Relaxed structures from a DFT study of interstitial Ta in HfSiO4 (I41/amd)

They can include metastable forms and reference structures, such as a clean host or a free molecule. Learned potentials proposed many of the starting structures, and made any amorphous part.

A periodic cell (Hf16O64Si16Ta, charge -2, atomic moments summing to 2.3 μB), relaxed in r2SCAN with forces of up to 0.15 eV/Å left:
97
Lattice="6.5812 -6.5812 5.9708 6.5812 6.5812 5.9708 -6.5812 -6.5812 5.9708" pbc="T T T"
O -1.246 -1.753 2.672
O 1.216 -1.691 2.657
Si -0.016 -1.675 3.715
Hf 3.28 1.649 3.996
O 3.291 -2.849 4.121
O 3.321 -0.436 4.164
O 0.049 -2.875 4.808
O -0.053 -0.453 4.765
Hf 0.182 -4.936 5.22
Si 3.297 -1.66 5.227
O 4.528 -4.963 5.385
O -4.544 -4.864 5.396
O -1.98 -4.905 5.553
O 2.212 -4.937 5.618
O 4.508 1.642 5.793
O 2.083 1.654 5.771
O 4.508 -1.702 6.308
O 2.08 -1.567 6.285
Hf 0.033 -1.66 6.688
Hf 6.572 -1.64 6.705
Hf 6.592 4.957 6.738
Si 3.485 -4.914 6.767
Si 3.287 1.646 6.852
O 0.208 -6.183 7.105
O 6.515 -3.774 7.104
O 0.265 -3.651 7.126
O 6.61 2.862 7.138
Si -2.209 -4.909 7.156
O 6.609 0.409 7.158
Ta -5.008 -5.169 7.383
O 6.329 -6.264 7.451
O -3.138 -6.195 7.729
O 3.076 -6.191 7.823
Si 5.451 -4.898 7.797
O -3.315 -3.793 7.799
O 3.009 -3.65 7.805
O 3.312 0.403 7.865
O 3.3 2.888 7.861
Hf -3.283 -8.247 8.209
Hf 3.275 -8.208 8.232
Si -0.204 -4.907 8.157
Hf 3.25 -1.661 8.243
Si 6.591 1.647 8.216
O 1.214 -8.256 8.629
O -1.212 -8.164 8.608
O -1.222 -1.685 8.629
O 5.361 -1.682 8.609
O 7.799 -1.69 8.593
O 1.2 -1.545 8.644
O 1.077 -4.929 9.307
O 5.395 1.647 9.281
O 7.827 1.647 9.282
O 5.258 -4.807 9.399
O 7.909 -4.979 9.455
O -1.225 -4.942 9.544
Si -0.003 -8.176 9.685
Hf 3.105 -4.929 9.709
Si 6.586 -1.655 9.676
Si -0.01 -1.627 9.716
Hf 9.901 1.635 9.683
Hf 3.314 1.658 9.781
O 3.3 -9.414 10.117
O 3.247 -2.868 10.133
O 9.909 -2.856 10.145
O 9.851 -0.457 10.076
O 3.316 -0.446 10.148
O 3.271 -6.996 10.162
O -0.032 -9.399 10.744
O 6.622 -0.421 10.732
O 0.015 -7.008 10.815
O 0.013 -2.828 10.808
O 6.603 -2.842 10.76
O -0.023 -0.41 10.796
Hf 0.061 -11.461 10.89
Hf 6.583 -4.934 11.08
Si 3.291 -8.237 11.211
Hf -0.012 -4.916 11.221
Si 3.309 -1.657 11.212
Si 9.887 -1.626 11.205
O 2.059 -4.935 11.616
O 4.499 -4.95 11.624
O 2.067 -8.265 12.282
O 4.504 -8.285 12.296
O 2.105 -1.699 12.297
O 4.541 -1.667 12.261
O 8.668 -1.689 12.261
O 11.092 -1.594 12.285
Si 3.298 -4.95 12.681
Hf 6.618 -1.623 12.654
O 6.576 -6.173 12.997
O 6.57 -3.689 13.012
O 3.256 -6.189 13.735
O 3.287 -3.732 13.756
Si 6.581 -4.935 14.018
Hf 3.292 -8.238 14.187
O 5.357 -4.959 15.069
O 7.802 -4.925 15.077

A periodic cell (Hf16O64Si16Ta, atomic moments summing to 0.7 μB), relaxed in r2SCAN with forces of up to 0.47 eV/Å left:
97
Lattice="6.5812 -6.5812 5.9708 6.5812 6.5812 5.9708 -6.5812 -6.5812 5.9708" pbc="T T T"
Ta 1.638 0.215 1.493
O -1.258 -1.763 2.672
O 1.193 -1.613 2.679
Hf 3.28 1.595 3.649
Si -0.047 -1.664 3.743
O 3.353 -0.452 4.134
O 3.297 -2.883 4.165
O 0.044 -2.87 4.816
O -0.062 -0.418 4.788
Hf 0.056 -4.949 5.179
Si 3.296 -1.656 5.227
O -1.983 -4.794 5.498
O 2.072 -4.957 5.632
O 4.47 -4.919 5.603
O 2.054 1.592 5.579
O 4.5 1.621 5.639
O -4.416 -4.952 5.749
O 2.067 -1.635 6.291
O 4.502 -1.648 6.312
Si 3.281 -4.949 6.715
Si -3.046 -4.844 6.68
Hf -0.004 -1.656 6.717
Hf 6.576 -1.64 6.704
Si 3.259 1.618 6.677
Hf 6.478 4.891 6.672
O 0.012 -6.157 7.115
O 0 -3.726 7.131
O 6.426 -3.693 7.118
O 6.591 0.404 7.116
O 6.615 2.833 7.101
O 6.03 -6.16 7.28
O -2.751 -6.165 7.63
O 3.263 -6.158 7.802
O -3.148 -3.694 7.798
O 3.274 -3.728 7.788
O 3.266 0.413 7.778
O 3.234 2.835 7.764
Hf -3.2 -8.273 8.249
Hf 3.273 -8.24 8.191
Si -0.008 -4.948 8.203
Si 6.319 -4.842 8.236
Hf 3.28 -1.658 8.201
Si 6.6 1.627 8.179
O -1.153 -8.283 8.624
O 1.245 -8.23 8.626
O 5.344 -1.666 8.64
O 7.778 -1.672 8.607
O -1.226 -1.647 8.608
O 1.209 -1.634 8.627
O 7.685 -4.947 9.173
O 5.367 1.634 9.22
O 1.202 -4.957 9.285
O -1.195 -4.92 9.315
O 7.8 1.62 9.28
O 5.255 -4.796 9.417
Hf 3.317 1.642 9.639
Si 0.043 -8.265 9.714
Hf 3.218 -4.95 9.74
Si -0.018 -1.654 9.692
Si 6.573 -1.665 9.702
Hf 9.885 1.632 9.705
O 3.241 -9.462 10.103
O 3.29 -7.023 10.118
O 3.229 -2.869 10.102
O 9.807 -2.892 10.093
O 9.85 -0.455 10.112
O 3.339 -0.418 10.131
O 0.048 -9.474 10.793
O 0.007 -7.036 10.778
O -0.021 -2.881 10.754
O 6.617 -2.881 10.785
O -0.072 -0.451 10.787
O 6.567 -0.442 10.771
Si 3.284 -8.247 11.186
Hf -0.028 -4.95 11.182
Si 3.324 -1.664 11.176
Si 9.815 -1.685 11.174
Hf -0.01 -11.561 11.263
Hf 6.538 -4.939 11.25
O 2.056 -4.962 11.61
O 4.489 -4.947 11.668
O 4.514 -8.247 12.249
O 4.535 -1.767 12.245
O 2.085 -1.61 12.242
O 2.079 -8.256 12.281
O 11.011 -1.705 12.264
O 8.614 -1.65 12.263
Si 3.257 -4.956 12.709
Hf 6.584 -1.659 12.699
O 6.591 -6.168 13.111
O 6.624 -3.745 13.124
O 3.266 -6.178 13.773
O 3.24 -3.75 13.788
Hf 3.283 -8.222 14.182
Si 6.598 -4.963 14.21
O 5.359 -4.961 15.252
O 7.803 -4.989 15.309

A periodic cell (Hf16O64Si16Ta, charge +2, atomic moments summing to 0.8 μB), relaxed in r2SCAN with forces of up to 0.58 eV/Å left:
97
Lattice="6.5812 -6.5812 5.9708 6.5812 6.5812 5.9708 -6.5812 -6.5812 5.9708" pbc="T T T"
Ta 1.636 0.099 1.495
O -1.248 -1.751 2.656
O 1.209 -1.629 2.672
Si -0.049 -1.665 3.743
Hf 3.386 1.668 3.754
O 3.31 -0.43 4.115
O 3.317 -2.876 4.168
O 0.038 -2.873 4.809
O -0.047 -0.411 4.782
Hf 0.041 -4.952 5.186
Si 3.288 -1.637 5.224
O -2.034 -4.805 5.494
O 2.059 -4.953 5.635
O 4.456 -4.928 5.6
O 2.057 1.617 5.552
O 4.494 1.647 5.626
O -4.517 -5.099 5.941
O 2.064 -1.635 6.291
O 4.503 -1.623 6.3
Hf 6.425 4.831 6.648
Si 3.265 -4.944 6.718
Si -3.041 -4.839 6.707
Hf -0.005 -1.659 6.721
Hf 6.575 -1.627 6.712
Si 3.248 1.631 6.674
O -0.016 -6.152 7.114
O -0.016 -3.725 7.129
O 6.449 -3.705 7.091
O 6.593 0.408 7.11
O 6.611 2.822 7.096
O 6.121 -6.145 7.217
O -2.845 -6.149 7.698
O 3.291 -6.153 7.803
O -3.174 -3.708 7.827
O 3.29 -3.726 7.79
O 3.257 0.423 7.766
O 3.236 2.843 7.761
Hf 3.268 -8.228 8.202
Si 0.01 -4.944 8.199
Si 6.314 -4.836 8.211
Hf 3.28 -1.661 8.196
Si 6.599 1.619 8.181
Hf -3.147 -8.336 8.27
O -1.142 -8.272 8.626
O 1.248 -8.212 8.621
O 5.346 -1.673 8.632
O 7.781 -1.676 8.607
O -1.227 -1.624 8.618
O 1.211 -1.633 8.625
O 7.785 -5.092 8.986
O 5.366 1.632 9.22
O 1.217 -4.952 9.282
O -1.181 -4.927 9.317
O 7.792 1.623 9.284
O 5.306 -4.805 9.423
Hf 3.338 1.639 9.599
Si 0.057 -8.238 9.711
Hf 3.234 -4.952 9.733
Si 6.573 -1.672 9.7
Si -0.012 -1.635 9.694
Hf 9.851 1.626 9.704
O 3.224 -9.485 10.118
O 3.302 -7.031 10.117
O 3.235 -2.872 10.109
O 9.814 -2.876 10.106
O 3.323 -0.41 10.136
O 9.845 -0.441 10.108
O 0.043 -9.458 10.781
O 0.012 -7.022 10.78
O -0.04 -2.875 10.75
O 6.634 -2.903 10.77
O -0.033 -0.43 10.804
O 6.555 -0.45 10.773
Hf -0.112 -11.493 11.162
Si 3.284 -8.254 11.188
Hf 0.008 -4.955 11.183
Si 3.324 -1.664 11.175
Si 9.801 -1.657 11.177
Hf 6.519 -4.943 11.288
O 2.065 -4.959 11.605
O 4.492 -4.95 11.669
O 2.075 -8.26 12.28
O 4.511 -8.256 12.257
O 4.525 -1.753 12.26
O 11 -1.691 12.262
O 2.069 -1.626 12.25
O 8.61 -1.631 12.268
Si 3.259 -4.965 12.707
Hf 6.59 -1.648 12.688
O 6.601 -6.158 13.122
O 6.624 -3.738 13.126
O 3.264 -6.175 13.778
O 3.245 -3.762 13.792
Hf 3.282 -8.208 14.173
Si 6.61 -4.949 14.214
O 7.801 -4.964 15.336
O 5.364 -4.936 15.262

A periodic cell (Hf16O64Si16Ta, charge +4, atomic moments summing to 0.9 μB), relaxed in r2SCAN with forces of up to 0.39 eV/Å left:
97
Lattice="6.5812 -6.5812 5.9708 6.5812 6.5812 5.9708 -6.5812 -6.5812 5.9708" pbc="T T T"
Ta 1.786 0.069 1.903
O -1.283 -1.755 2.635
O 1.118 -1.64 2.653
Si -0.138 -1.673 3.769
Hf 3.476 1.789 3.828
O 3.113 -0.419 3.949
O 3.344 -2.866 4.147
O -0.017 -2.872 4.82
O -0.057 -0.396 4.762
Hf 0.036 -4.944 5.202
Si 3.23 -1.593 5.173
O -2.097 -4.806 5.492
O 4.499 -4.98 5.633
O 2.077 -4.926 5.643
O 2.093 1.637 5.555
O 4.529 1.653 5.643
O -4.618 -5.185 6.19
O 4.475 -1.515 6.216
O 2.035 -1.618 6.263
Hf 6.372 4.758 6.628
Si 3.285 -4.921 6.729
Si -3.095 -4.779 6.706
Hf -0.024 -1.649 6.741
Hf 6.553 -1.612 6.705
Si 3.267 1.648 6.685
O -0.023 -6.147 7.11
O -0.021 -3.721 7.13
O 6.406 -3.706 7.072
O 6.619 0.416 7.111
O 6.638 2.825 7.102
O 6.429 -6.206 7.28
O -2.892 -6.087 7.732
O 3.326 -6.129 7.816
O 3.315 -3.693 7.79
O 3.263 0.442 7.769
O 3.264 2.871 7.753
O -3.137 -3.671 7.854
Hf -3.008 -8.514 8.232
Hf 3.246 -8.198 8.22
Si 0.033 -4.938 8.196
Si 6.365 -4.793 8.216
Hf 3.262 -1.636 8.188
Si 6.629 1.614 8.194
O -1.117 -8.253 8.636
O 1.249 -8.204 8.612
O 5.327 -1.662 8.616
O 7.766 -1.688 8.608
O -1.233 -1.613 8.638
O 1.206 -1.624 8.625
O 7.827 -4.988 9.056
O 5.392 1.64 9.225
O -1.148 -4.937 9.331
O 1.24 -4.944 9.276
O 7.815 1.639 9.299
O 5.337 -4.828 9.401
Hf 3.373 1.662 9.562
Si 0.09 -8.239 9.724
Hf 3.257 -4.921 9.732
Si 6.553 -1.664 9.694
Si -0.008 -1.624 9.7
Hf 9.864 1.6 9.727
O 3.208 -9.477 10.13
O 3.297 -7.018 10.118
O 9.83 -2.831 10.133
O 3.297 -0.369 10.146
O 9.835 -0.418 10.111
O 3.187 -2.832 10.158
O 0.052 -9.46 10.782
O 0.035 -7.019 10.778
O -0.02 -2.872 10.769
O 6.621 -2.89 10.776
O -0.02 -0.447 10.845
O 6.544 -0.441 10.772
Hf -0.076 -11.496 11.161
Si 3.27 -8.238 11.195
Hf 0.057 -4.98 11.182
Si 3.289 -1.6 11.198
Si 9.801 -1.608 11.19
Hf 6.538 -4.929 11.308
O 2.083 -4.974 11.6
O 4.512 -4.951 11.656
O 2.061 -8.26 12.288
O 4.5 -8.233 12.262
O 4.515 -1.746 12.27
O 11.016 -1.652 12.259
O 8.624 -1.597 12.281
O 2.078 -1.467 12.37
Si 3.282 -5.018 12.685
Hf 6.615 -1.637 12.664
O 6.625 -6.142 13.125
O 6.635 -3.722 13.14
O 3.279 -6.191 13.781
O 3.245 -3.816 13.776
Hf 3.269 -8.191 14.175
Si 6.631 -4.941 14.227
O 5.377 -4.928 15.27
O 7.819 -4.955 15.365

A periodic cell (Hf16O64Si16Ta, charge -5), relaxed in r2SCAN with forces of up to 0.26 eV/Å left:
97
Lattice="6.5812 -6.5812 5.9708 6.5812 6.5812 5.9708 -6.5812 -6.5812 5.9708" pbc="T T T"
Ta 1.645 1.162 1.492
O 1.174 -1.873 2.697
O -1.384 -1.847 2.82
Si -0.064 -1.647 3.705
Hf 3.231 1.659 3.958
O 3.279 -2.851 4.164
O 3.328 -0.418 4.259
O 0.073 -2.837 4.84
O -0.028 -0.433 4.794
Hf 0.208 -4.908 5.216
Si 3.304 -1.687 5.256
O 4.524 -4.884 5.377
O -4.574 -4.765 5.501
O -1.898 -4.661 5.494
O 2.226 -4.958 5.645
O 2.047 1.62 5.776
O 4.509 1.622 5.814
O 4.515 -1.715 6.347
O 2.087 -1.603 6.319
Hf 0.029 -1.669 6.676
Hf 6.576 -1.67 6.719
Hf 6.777 5.286 6.715
O -3.127 -6.389 6.77
Si 3.554 -4.968 6.764
Si 3.271 1.627 6.836
O 0.222 -6.186 7.076
Si -2.268 -5.001 7.056
O 0.163 -3.684 7.141
O 6.612 2.833 7.103
O 6.59 -3.845 7.154
O 6.621 0.368 7.179
O 3.067 -6.185 7.85
O -3.3 -3.846 7.773
O 3.13 -3.685 7.782
Si 5.56 -5.004 7.867
O 3.296 0.39 7.86
O 3.259 2.869 7.857
Hf 3.261 -8.213 8.229
Hf -3.487 -7.878 8.212
O 6.421 -6.392 8.162
Si -0.263 -4.967 8.16
Hf 3.263 -1.669 8.248
Si 6.585 1.654 8.191
O 1.171 -8.265 8.633
O -1.258 -8.032 8.586
O -1.224 -1.715 8.577
O 5.382 -1.69 8.635
O 7.817 -1.685 8.6
O 1.204 -1.603 8.605
O 5.364 1.635 9.234
O 1.064 -4.957 9.28
O 7.805 1.641 9.29
O 7.866 -4.763 9.424
O 5.188 -4.662 9.429
O -1.234 -4.892 9.547
Si -0.066 -8.16 9.682
Hf 3.084 -4.907 9.707
Si -0.013 -1.688 9.668
Si 6.615 -1.651 9.692
Hf 9.897 1.706 9.652
Hf 3.305 1.681 9.812
O 3.172 -9.409 10.116
O 3.215 -2.837 10.083
O 9.958 -2.807 10.143
O 3.319 -0.432 10.132
O 9.874 -0.42 10.069
O 3.236 -6.983 10.173
O -0.034 -0.419 10.666
O 6.636 -0.402 10.722
O -0.085 -9.389 10.753
O -0.001 -7.003 10.828
O 0.011 -2.853 10.757
O 6.703 -2.828 10.778
Hf 0.059 -11.506 10.971
Hf 6.567 -4.898 11.083
Si 3.257 -8.233 11.204
Hf -0.025 -4.876 11.245
Si 3.355 -1.648 11.219
Si 9.939 -1.577 11.213
O 2.067 -4.94 11.604
O 4.508 -4.946 11.661
O 4.677 -1.848 12.102
O 2.118 -1.872 12.227
O 2.056 -8.268 12.295
O 4.489 -8.272 12.263
O 8.702 -1.683 12.263
O 11.132 -1.448 12.308
Si 3.286 -4.926 12.703
Hf 6.612 -1.632 12.664
O 6.576 -6.191 13.035
O 6.613 -3.712 13.04
O 3.25 -6.212 13.715
O 3.26 -3.748 13.793
Si 6.601 -4.954 14.06
Hf 3.295 -8.25 14.18
O 5.363 -4.96 15.083
O 7.824 -4.961 15.122

A periodic cell (Hf16O64Si16Ta, charge -4, atomic moments summing to 0.8 μB), relaxed in r2SCAN with forces of up to 0.28 eV/Å left:
97
Lattice="6.5812 -6.5812 5.9708 6.5812 6.5812 5.9708 -6.5812 -6.5812 5.9708" pbc="T T T"
Ta 1.373 1.303 1.441
O 1.279 -1.884 2.671
O -1.417 -2.049 2.856
Si -0.059 -1.541 3.585
Hf 3.272 1.671 3.982
O 3.333 -2.842 4.111
O 3.285 -0.421 4.158
O 0.086 -2.795 4.784
O -0.029 -0.429 4.806
Hf 0.181 -4.855 5.204
Si 3.303 -1.651 5.207
O 4.509 -4.855 5.367
O -4.582 -4.911 5.506
O 2.222 -4.981 5.628
O -2.012 -4.898 5.556
O 2.07 1.642 5.763
O 4.491 1.65 5.792
O 2.103 -1.597 6.286
O 4.511 -1.645 6.288
Hf 0.034 -1.655 6.615
Hf 6.572 -1.644 6.687
Hf 6.714 5.176 6.654
Si 3.567 -4.989 6.764
Si 3.269 1.635 6.848
O 6.626 -3.616 7.043
O 0.183 -6.168 7.1
O 0.232 -3.664 7.082
O 6.622 2.893 7.09
Si -2.291 -4.92 7.158
O 6.617 0.448 7.159
O -3.232 -6.21 7.733
Si 5.643 -5.208 7.802
O -3.369 -3.794 7.811
O 3.181 -3.691 7.761
O 3.046 -6.195 7.852
O 3.302 0.396 7.864
O 3.238 2.87 7.859
Si -0.239 -4.903 8.144
Hf -3.321 -8.258 8.193
Hf 3.285 -8.238 8.248
Hf 3.284 -1.675 8.207
Si 6.573 1.71 8.194
O 6.36 -6.737 8.292
O 1.197 -8.229 8.595
O -1.229 -8.129 8.586
O -1.215 -1.706 8.568
O 1.231 -1.594 8.601
O 5.371 -1.621 8.613
O 7.831 -1.646 8.632
O 1.08 -4.882 9.27
O 5.37 1.669 9.27
O 7.813 1.686 9.274
O 7.906 -4.885 9.449
O 5.242 -4.773 9.374
O -1.235 -4.939 9.541
Si 0 -1.654 9.648
Si -0.015 -8.144 9.66
Hf 3.133 -4.938 9.674
Si 6.596 -1.612 9.677
Hf 9.883 1.652 9.671
Hf 3.271 1.652 9.81
O 3.29 -2.87 10.081
O 3.305 -0.444 10.141
O 9.903 -0.438 10.07
O 3.112 -9.454 10.161
O 3.277 -7.01 10.158
O 9.969 -2.835 10.175
O -0.045 -9.372 10.694
O 0.011 -2.83 10.747
O -0.034 -0.404 10.68
O 6.629 -0.382 10.737
O 0.028 -6.972 10.783
O 6.6 -2.809 10.761
Hf 0.015 -11.447 10.98
Hf 6.559 -4.907 11.077
Si 3.26 -8.249 11.207
Hf -0.002 -4.877 11.229
Si 3.349 -1.677 11.175
Si 9.94 -1.589 11.219
O 2.078 -4.936 11.586
O 4.507 -4.947 11.626
O 2.147 -1.79 12.237
O 4.569 -1.659 12.232
O 8.694 -1.683 12.242
O 4.492 -8.314 12.262
O 2.07 -8.203 12.304
O 11.131 -1.475 12.317
Hf 6.635 -1.594 12.646
Si 3.296 -4.958 12.67
O 6.575 -6.167 13.019
O 6.579 -3.686 13.025
O 3.26 -6.192 13.723
O 3.305 -3.741 13.741
Si 6.585 -4.932 14.049
Hf 3.292 -8.246 14.175
O 5.34 -4.948 15.072
O 7.799 -4.944 15.115

A periodic cell (Hf16O64Si16Ta, charge +5), relaxed in r2SCAN with forces of up to 0.16 eV/Å left:
97
Lattice="6.5812 -6.5812 5.9708 6.5812 6.5812 5.9708 -6.5812 -6.5812 5.9708" pbc="T T T"
O 1.168 -1.658 2.659
O -1.277 -1.621 2.677
Si -0.046 -1.681 3.728
Hf 3.335 1.707 3.718
O 3.271 -2.802 4.156
O 3.23 -0.353 4.193
O -0.106 -2.858 4.84
O 0.069 -0.467 4.799
Hf -0.024 -4.921 5.2
Si 3.272 -1.61 5.233
O -2.094 -4.959 5.607
O -4.52 -4.95 5.598
O 2.046 -4.883 5.642
O 4.484 -4.871 5.644
O 4.526 1.667 5.617
O 2.098 1.754 5.632
O 2.068 -1.634 6.316
O 4.491 -1.584 6.302
Si -3.309 -4.883 6.681
Si 3.267 -4.885 6.701
Hf 0.03 -1.649 6.734
Hf 6.517 -1.615 6.724
Si 3.324 1.69 6.697
Hf 6.54 4.97 6.716
O 0.007 -6.099 7.145
O 6.549 -6.127 7.116
O -0.018 -3.683 7.127
O 6.591 -3.683 7.118
O 6.624 0.447 7.124
O 6.599 2.878 7.119
O -3.312 -3.611 7.699
O -3.273 -6.053 7.819
O 3.238 -6.136 7.771
O 3.277 -3.696 7.846
O 3.272 0.462 7.75
O 3.324 2.883 7.787
Hf 3.28 -1.563 8.109
Hf 3.284 -8.254 8.156
Si -0.006 -4.872 8.224
Si 6.571 -4.908 8.181
Si 6.594 1.664 8.207
Hf -3.383 -8.03 8.361
O 1.199 -8.222 8.614
O -1.242 -8.145 8.628
O 5.306 -1.653 8.635
O -1.198 -1.629 8.609
O 1.258 -1.684 8.652
O 7.758 -1.701 8.655
O -1.22 -4.869 9.293
O 1.213 -4.89 9.316
O 5.362 -4.939 9.285
O 7.815 -4.924 9.255
O 5.355 1.631 9.267
O 7.793 1.682 9.303
Hf 3.255 -4.991 9.535
Hf 3.277 1.632 9.648
Si -0.023 -8.178 9.713
Si 6.519 -1.688 9.725
Si 0.013 -1.63 9.707
Hf 9.831 1.665 9.74
O 3.253 -0.444 10.013
O 3.251 -9.504 10.091
O 9.894 -2.838 10.145
O 3.261 -6.996 10.182
O 9.83 -0.407 10.177
O 3.378 -2.984 10.537
O 0.019 -9.381 10.812
O -0.006 -6.951 10.778
O 6.393 -2.917 10.836
O 0.025 -2.834 10.806
O 6.569 -0.466 10.816
O 0.005 -0.401 10.768
Si 3.301 -8.345 11.124
Hf 6.751 -5.065 11.081
Hf -0.022 -11.49 11.191
Hf -0.017 -4.897 11.226
Si 9.859 -1.624 11.232
Si 3.171 -1.456 11.207
O 4.62 -5.411 11.641
O 2.317 -5.019 11.66
O 4.442 -7.965 12.233
O 2.144 -7.828 12.226
Si 3.192 -6.301 12.239
Ta 4.174 -3.666 12.296
O 8.63 -1.701 12.288
O 4.457 -1.632 12.288
O 11.061 -1.621 12.304
O 2.046 -1.486 12.33
Hf 6.639 -1.495 12.735
O 6.693 -6.132 13.083
O 6.074 -3.742 13.085
O 3.295 -6.211 13.842
O 3.266 -3.564 13.846
Si 6.506 -4.975 14.195
Hf 3.283 -8.248 14.358
O 7.766 -4.804 15.186
O 5.311 -4.986 15.279

A periodic cell (Hf16O64Si16Ta, charge +5), relaxed in r2SCAN with forces of up to 0.16 eV/Å left:
97
Lattice="6.5812 -6.5812 5.9708 6.5812 6.5812 5.9708 -6.5812 -6.5812 5.9708" pbc="T T T"
O -1.281 -1.771 2.505
O 1.317 -1.734 2.746
Hf 3.379 1.619 3.714
O 3.404 -2.902 4.108
O 3.487 -0.443 4.071
Si 0.75 -1.702 4.229
O -0.106 -0.271 4.445
O -0.162 -2.837 4.88
Si 3.366 -1.653 5.119
Hf -0.001 -4.922 5.235
O -4.516 -4.978 5.648
O -2.072 -4.923 5.632
O 4.549 -4.922 5.623
O 1.765 -1.549 5.608
O 2.107 1.552 5.627
O 2.099 -4.973 5.698
O 4.546 1.577 5.662
O 4.346 -1.681 6.383
Hf 6.539 -1.622 6.564
Hf 6.622 4.748 6.622
Si -3.29 -4.952 6.714
Si 3.353 -4.867 6.706
Si 3.312 1.527 6.708
Hf -0.145 -1.739 6.844
O 6.609 -3.699 6.983
O -0.012 -6.165 7.112
O 6.595 2.766 7.099
O 6.501 -6.328 7.198
O 0.036 -3.741 7.172
O 6.652 0.335 7.202
O -3.261 -6.157 7.796
O 3.658 -6.102 7.842
O -3.298 -3.716 7.772
O 3.211 -3.693 7.826
O 3.249 0.329 7.787
O 3.279 2.745 7.791
Hf 3.198 -8.462 8.107
Hf -3.205 -8.247 8.171
Si 0.015 -4.983 8.213
Si 6.598 1.601 8.241
Hf 3.328 -1.63 8.332
Si 6.922 -3.851 8.529
O 1.218 -1.66 8.541
O -1.162 -8.266 8.557
O 1.248 -8.157 8.628
Ta 5.468 -6.515 8.694
O 7.634 -2.208 8.673
O -1.221 -1.689 8.661
O 5.347 -1.652 8.664
O 5.496 -4.541 9.243
O 1.244 -5.054 9.281
O -1.169 -4.924 9.307
O 7.881 -4.828 9.322
O 5.359 1.596 9.285
O 7.803 1.706 9.329
Si 0.006 -8.25 9.664
Si 0.047 -1.676 9.697
Hf 3.303 1.635 9.742
Hf 9.894 1.613 9.686
Hf 3.163 -4.791 9.799
Si 6.501 -1.61 9.783
O 3.234 -9.418 10.091
O 3.571 -6.965 10.063
O 9.884 -2.906 10.09
O 9.764 -0.485 10.063
O 3.295 -0.422 10.141
O 3.255 -2.814 10.168
O -0.02 -9.462 10.724
O 0.098 -2.927 10.738
O -0.07 -7.045 10.765
O 0.055 -0.491 10.793
O 6.678 -0.388 10.761
O 6.532 -2.833 10.857
Hf 0.025 -11.559 11.159
Si 3.311 -8.198 11.167
Hf -0.008 -4.988 11.206
Si 9.866 -1.688 11.153
Hf 6.648 -4.852 11.332
Si 3.291 -1.597 11.25
O 2.09 -4.965 11.609
O 4.526 -4.93 11.585
O 2.057 -8.154 12.231
O 11.097 -1.713 12.196
O 4.478 -8.228 12.314
O 2.091 -1.651 12.325
O 8.665 -1.697 12.271
O 4.543 -1.618 12.261
Si 3.324 -4.968 12.697
Hf 6.589 -1.625 12.716
O 6.585 -6.197 13.047
O 6.651 -3.752 13.143
O 3.28 -6.191 13.766
O 3.335 -3.748 13.756
Hf 3.305 -8.26 14.188
Si 6.606 -5.009 14.192
O 5.384 -5.038 15.252
O 7.816 -5 15.27

A periodic cell (Hf16O64Si16Ta, charge +2, atomic moments summing to 0.8 μB), relaxed in r2SCAN with forces of up to 0.62 eV/Å left:
97
Lattice="6.5812 -6.5812 5.9708 6.5812 6.5812 5.9708 -6.5812 -6.5812 5.9708" pbc="T T T"
O 1.167 -1.528 2.582
O -1.263 -1.759 2.689
Si -0.026 -1.609 3.737
Hf 3.357 1.682 3.735
O 3.283 -0.41 4.095
O 3.275 -2.839 4.153
O 0.087 -2.827 4.8
O -0.023 -0.369 4.787
Hf 0.052 -4.917 5.192
Si 3.284 -1.604 5.22
O -1.986 -4.786 5.534
O 2.046 1.648 5.547
O 4.455 -4.887 5.598
O 4.484 1.658 5.631
O 2.065 -4.928 5.652
O -4.438 -4.854 5.769
O 2.076 -1.601 6.307
O 4.51 -1.599 6.288
Si 3.279 -4.919 6.726
Si -3.056 -4.767 6.698
Hf 0.018 -1.628 6.741
Hf 6.592 -1.623 6.715
Si 3.239 1.654 6.682
Hf 6.384 4.75 6.723
Ta -5.018 -6.485 7.06
O -0.006 -6.118 7.12
O 6.453 -3.69 7.103
O 6.596 0.392 7.127
O 6.609 2.778 7.118
O 6.098 -6.139 7.238
O -0.006 -3.681 7.153
O -2.99 -6.128 7.66
O 3.299 -6.126 7.818
O -3.117 -3.662 7.845
O 3.309 -3.704 7.797
O 3.249 0.451 7.782
O 3.225 2.869 7.77
Hf 3.258 -8.209 8.225
Si 0.013 -4.912 8.209
Si 6.383 -4.845 8.22
Hf 3.306 -1.631 8.195
Si 6.591 1.586 8.21
Hf -3.19 -8.303 8.251
O -1.179 -8.221 8.636
O 1.23 -8.182 8.63
O 7.804 -1.668 8.619
O 5.37 -1.644 8.633
O 1.243 -1.621 8.658
O -1.193 -1.522 8.694
O 7.911 -5.142 8.786
O 5.361 1.631 9.245
O -1.197 -4.946 9.308
O 1.219 -4.914 9.296
O 7.795 1.624 9.296
O 5.384 -4.792 9.445
Hf 3.318 1.674 9.645
Si 0.031 -8.198 9.711
Hf 3.259 -4.928 9.728
Si 6.594 -1.653 9.709
Hf 9.854 1.649 9.718
Si 0.045 -1.599 9.751
O 3.251 -9.437 10.119
O 3.313 -6.995 10.132
O 3.316 -2.861 10.086
O 9.821 -2.857 10.121
O 9.84 -0.418 10.128
O 3.323 -0.395 10.163
O 0.023 -9.414 10.78
O 0.017 -6.992 10.786
O -0.067 -2.861 10.777
O 6.651 -2.882 10.783
O 6.574 -0.428 10.781
O 0.166 -0.419 10.934
Hf -0.092 -11.43 11.187
Si 3.305 -8.219 11.205
Hf 0.001 -4.952 11.192
Si 3.374 -1.673 11.168
Si 9.797 -1.638 11.191
Hf 6.503 -4.913 11.33
O 2.062 -4.921 11.61
O 4.482 -4.926 11.675
O 2.094 -8.237 12.292
O 4.535 -8.218 12.278
O 2.132 -1.764 12.253
O 4.557 -1.713 12.27
O 10.992 -1.661 12.279
O 8.611 -1.611 12.284
Si 3.249 -4.937 12.717
Hf 6.597 -1.612 12.701
O 6.606 -6.132 13.131
O 6.592 -3.708 13.152
O 3.255 -6.149 13.787
O 3.273 -3.739 13.811
Hf 3.309 -8.175 14.2
Si 6.597 -4.93 14.228
O 5.36 -4.956 15.281
O 7.793 -4.935 15.33
